Al4InN5 (I-4) was studied in optB88-vdW, where its theoretical band-gap energy equals 3.0 eV. In experiments on Al0.8In0.2N (alloy, P63mc), the band gap is 4.24 eV (film, along c, 300 K, spectroscopic ellipsometry). Within BEEF-vdW, Al4Ir5Ta (P4/mmm) is found to have a theoretical band-gap energy of 0.0 eV. GaPGeS (P3m1) was studied in HISS, where its theoretical band-gap energy equals 1.9 eV. LiAlS2 (P63/mmc) was studied in LDA, where its theoretical band-gap energy equals 1.8 eV. Within HSE, FePt2Sb (I4/mmm) (on the lattice of FeRh2Sb) is found to have a theoretical band-gap energy of 0.0 eV. Within HSE, AgGa2Zr (P4/mmm) (under biaxial strain of -1.5% in the (001) plane) is found to have a theoretical band-gap energy of 0.0 eV. O4PtRu (Cmmm) (P = 2 GPa) was studied in HSE, where its theoretical band-gap energy equals 0.0 eV. HgMg4S2Se3 (R3m) was studied in r²SCAN, where its theoretical band-gap energy equals 1.3 eV. CdPb4SSe4 (I-4m2) (on the lattice of CdHg4SSe4) was studied in HSE, where its theoretical band-gap energy equals 0.3 eV. zinc selenide (ZnSe) (uniaxially strained by +3% along [110]) was studied in HSE, where its theoretical band-gap energy equals 2.3 eV. In experiments on unstrained ZnSe (zincblende, F-43m), the band gap is 2.67 eV. Within optB86b-vdW, HfO4W (Imm2) is found to have a theoretical band-gap energy of 0.0 eV. Within HSE06+D3(BJ), 1T-VSe2 (P-3m1) (-1% uniaxial strain along [0001]) is found to have a theoretical band-gap energy of 0.0 eV. Within DD-RSH-CAM, GaAl2P2As (Imm2) is found to have a theoretical band-gap energy of 2.2 eV. Within HSE, α-cristobalite germanium dioxide is found to have a theoretical band-gap energy of 5.5 eV. Measurements on GeO2 (rutile, P42/mnm) find a band gap of 4.68 eV. AsGa2InSb2 (P3m1) (-4.5% biaxial strain parallel to (10-10), zero out-of-plane strain) was studied in HISS, where its theoretical band-gap energy equals 0.0 eV. Within HISS+SOC, Lu2Rh2Sb (Immm) (with the lattice vectors of La2Rh2Sb) is found to have a theoretical band-gap energy of 0.0 eV. Within PBEsol+D3(BJ), monoclinic germanium arsenide (C2/m) is found to have a theoretical band-gap energy of 0.3 eV. Measurements on it find a band gap of 0.8 eV (monoclinic layered, single crystal, 77 K, scanning tunnelling spectroscopy). Within HSE, Na2O6SeSi (R3) (+2.25% biaxial strain parallel to (11-20), zero out-of-plane strain) is found to have a theoretical band-gap energy of 4.8 eV. Within OFR2, Sr2Au (Pnnm) (-1.2% biaxial strain in the (010) plane) is found to have a theoretical band-gap energy of 0.0 eV. Within N12-SX, Sr2HfO4 (Pbam) (-1.5% biaxial strain in the (001) plane) is found to have a theoretical band-gap energy of 5.2 eV. Within GGA-PBEsol, RuPd2NiGe2 (P-4m2) (+1% uniaxial strain along [001]) is found to have a theoretical band-gap energy of 0.0 eV. Within DSH, Ba3SSe2 (Immm) (with the lattice vectors of Sr3SSe2) is found to have a theoretical band-gap energy of 2.8 eV. GeHfO4 (C222_1) was studied in HSE03, where its theoretical band-gap energy equals 5.9 eV. AlGaN2 (Cm) was studied in HSE, where its theoretical band-gap energy equals 4.3 eV.